Within DD-r²SCANH, HfSi2GeO8 in Cmm2, orthorhombic (at p = 4.5 GPa) is found to have a calculated minimum direct band gap of 6.062 eV.

Within r²SCAN+rVV10, LuCuO2 in R-3m, rhombohedral is found to have a cell volume per atom of 14.3 Å³ per atom.

Within r2SCAN meta-GGA, rhombohedral FeF3 (remark: not the ground state) is found to have a cell volume per atom of 12.5 Å³ per atom. In experiments on it, the volume is 12.98 Å³/atom (diffraction).

TaNbWMo3 in Pm, monoclinic was studied in HSE06 hybrid DFT, where its DOS near E_F (about ±0.2 eV) equals 0.410 states/eV per atom.

Within mBEEF, AgSnSb2 in Cmmm is found to have a cell volume per atom of 25.5 Å³ per atom.

Within DFT (PBEsol), Nb8Ag in I4/mmm (-1% biaxial strain in the (001) plane) is found to have a calculated band-gap energy of 0.00 eV.

TiRhP in P-62m, hexagonal was studied in revTPSS, where its cell volume per atom equals 13.5 Å³ per atom.

Sr3GeO4 in Amm2, orthorhombic was studied in GW (G0W0@PBE), where its calculated band-gap energy equals 3.22 eV.

Ba4PI5 in C2/m, monoclinic was studied in PET-OMat-S (machine-learned potential), where its cell volume per atom equals 50.1 Å³ per atom.

Within HSE06 hybrid DFT, ScAgAl in P-6m2, hexagonal is found to have a calculated band-gap energy of 0.00 eV.

B1 CrC ((110)-plane biaxial strain: -1.6%) was studied in WC, where its magnetic moment equals 0.61 Bohr magnetons per atom.

Within PET-OMat-S (machine-learned potential), ScPt6Al in P4/mmm, tetragonal is found to have a cell volume per atom of 15.5 Å³ per atom.